First-principles data

orthorhombic BaO6SrTi2 (Amm2, No. 38), under biaxial strain of +2.4% in the (001) plane; PBEsol; atomic volume 12.7 Å³ per atom
rhombohedral CaClNSr (R3m, No. 160), under biaxial strain of +2.4% in the (0001) plane; PBEsol; theoretical lowest direct bandgap 2.183 eV
HfTi3O8 (Cm), -0.75% biaxial strain in the (001) plane; PET-OMAD-S (machine-learned potential); atomic volume 12.3 Å³ per atom
FeB (Pnma), +2% biaxial strain in the (010) plane, other dimensions held; PBEsol; density of states N(E) averaged over approximately EF ± 0.2 eV 0.823 states/eV per atom; spin polarisation near the Fermi level -71.95 %; maximum spin magnetic moment on a single atom 1.231 μB; ⟨σ∥⟩ (tension positive) 12.41 GPa [measured: unstrained FeB (Pnma): ordered moment = 1.1 μB (for Fe, 4 K, magnetisation)]
IrNi3Si2 (P-3m1); PBEsol; density of states N(E) averaged over approximately EF ± 0.2 eV 0.405 states/eV per atom
Co3NiSi8 (R-3m), -1% biaxial strain in the (0001) plane; GFN1-xTB (tight binding); strain energy 1.925 meV atom⁻¹; ⟨σ∥⟩ (tension positive) -2.236 GPa
zinc-blende GaSb (F-43m); r2SCAN; Poisson's ratio νH in the Hill approximation 0.245; theoretical Vickers hardness (Hv, empirical model) 4.810 GPa; longitudinal acoustic velocity (polycrystalline average) 4.137 km s⁻¹; vt (polycrystal) 2.404 km s⁻¹; Debye characteristic temperature from elastic data 258.9 K [measured: Poisson's ratio = 0.248 (isotropic average of measured elastic constants), microindentation hardness = 469 kgf/mm², or 4.6 GPa (zinc blende, 20 g load, PMT-3 microhardness tester), longitudinal speed of sound = 4.3 km/s, transverse speed of sound = 2.52 km/s, Debye temperature = 270 K (ZnS type)]
spinel S2Ti, pressurized to 6 GPa; PBE; atomic volume 17.8 Å³ per atom [measured: S2Ti (C2/m) at ambient pressure: volume = 39.12 Å³/atom (diffraction)]
hexagonal AgIn (P-6m2, No. 187), +1.5% uniaxial strain parallel to [11-20]; r2SCAN; density of states N(E) averaged over approximately EF ± 0.2 eV 0.281 states/eV per atom; average electron speed at the Fermi level 11.62 10⁵ m/s; strain energy 1.199 meV atom⁻¹; stress along the uniaxial loading direction (positive for tension) 0.956 GPa
ZnCr2O2Se2 (Cm), spins alternating (010) planes; PBEsol; magnetization M 0.00 μB/atom
monoclinic Cr2O6SbTl3 (C2/m, No. 12); r2SCAN; maximum spin magnetic moment on a single atom 2.900 μB
orthorhombic Au2O3 (Fdd2, No. 43), +0.8% uniaxial strain parallel to [001]; CHGNet 0.3.0 (machine-learned potential); atomic volume 14.2 Å³ per atom [measured: unstrained Au2O3 (Fdd2): volume = 12.95 Å³/atom (diffraction)]
trigonal FeNiTe2 (P-3m1, No. 164); PBEsol; ρ 8.954 g/cc; average nearest-neighbor distance 2.579 Å; lattice parameter a 3.895 Å; lattice constant c 5.219 Å; mean distance d_avg of the 8 nearest atoms from the Fe site 2.579 Å
BiSbTe3, freestanding sheet, εyy = +1.5%, other strain components zero, y in-plane and ⊥ shortest lattice vector; LDA; electron affinity χ 4.01 eV
cubic Br3CsHg (Pm-3m, No. 221); PBEsol; atomic volume 34.1 Å³ per atom [measured: volume = 38.42 Å³/atom (diffraction)]
trigonal Nb2Se3Te (P3m1, No. 156), pressurized to 4 GPa; rev-vdW-DF2; density of states N(E) averaged over approximately EF ± 0.2 eV 0.992 states/eV per atom